SCAN run on FeSi-type RuSi finished: theoretical minimum vertical band gap = 0.427 eV [measured: band gap 0.26 eV (electrical transport)]
DFT-PBEsol run on rhombohedral LaCo₃B₄O₁₂ (R32) finished: ρ_calc = 4.987 g/cm3, average nearest-neighbor distance ⟨d_NN⟩ = 1.500 angstrom, cell length a = 9.330 angstrom, unit cell dimension c = 7.301 angstrom, mean bond length between the Co site and its 6 nearest neighbours = 1.905 angstrom
PBE+D3(BJ) run on CaF2 (Fm-3m), -0.75% uniaxial strain along [110] finished: elastic strain energy = 0.388 meV/atom, applied uniaxial stress (σ > 0 for tension) = -0.699 GPa
DFT-r2SCAN run on tetragonal SrHfSb₂S₂ (P4mm) finished: mean atomic volume = 24 Å3/atom
DFT-r2SCAN run on orthorhombic TiNb₃N₂ (Imm2) finished: theoretical band gap = 0.0 eV
PBE0@PBE run on tetragonal LaBi₂O₄Cl (P4/mmm), under +1.5% shear between [110] and [001] finished: theoretical minimum vertical band gap = 3.419 eV [measured: unstrained LaBi2O4Cl (P21/c): band gap 2.79 eV (powder, optical absorption edge)]
DFT (LDA) run on orthorhombic NbIrCoNi (Pmmm) finished: theoretical band gap = 0.0 eV
mBJ run on defect chalcopyrite CdGa₂Te₄ finished: theoretical minimum vertical band gap = 1.794 eV
DFT (LDA) run on hexagonal TaWSe₄ (P6̄m2), (0001) in-plane biaxial strain of +3% finished: theoretical band gap = 0.0 eV
DFT-PBE run on trigonal MoSi₄C₅ (P3m1), ε_[112̄0] = +1.6%, uniaxial finished: electronic density of states near the Fermi level (within about 0.2 eV) = 0.154 states/eV per atom
DFT-PBEsol run on tetragonal SrAl₂HfO₆ (P4/mmm) finished: ΔH_f = -3.0 eV/atom
PET-OMat-S (machine-learned potential) run on SnBiSbTe₄, 2D sheet, uniaxial strain ε_yy = +2%, y in-plane and ⊥ shortest lattice vector finished: elastic strain energy = 1.692 meV/atom, σ_2D (uniaxial, tensile positive) = 1.102 N/m
DFT-PBE run on tetragonal GaHF₂ (P4/mmm) finished: theoretical minimum vertical band gap = 1.709 eV
rigid-ion Morse (force field) run on cubic Mg₄SnSiO₈ (F4̄3m) finished: incompressibility = 149 GPa
SevenNet-0 (machine-learned potential) run on tetragonal CaYPS (P4/mmm), in the unit cell of CaYAsS finished: C44 = 30.69 GPa
SCAN run on cubic Ti₂MnOs (Fm3̄m), 1.5 GPa finished: magnetization M = 0.1 Bohr magnetons per atom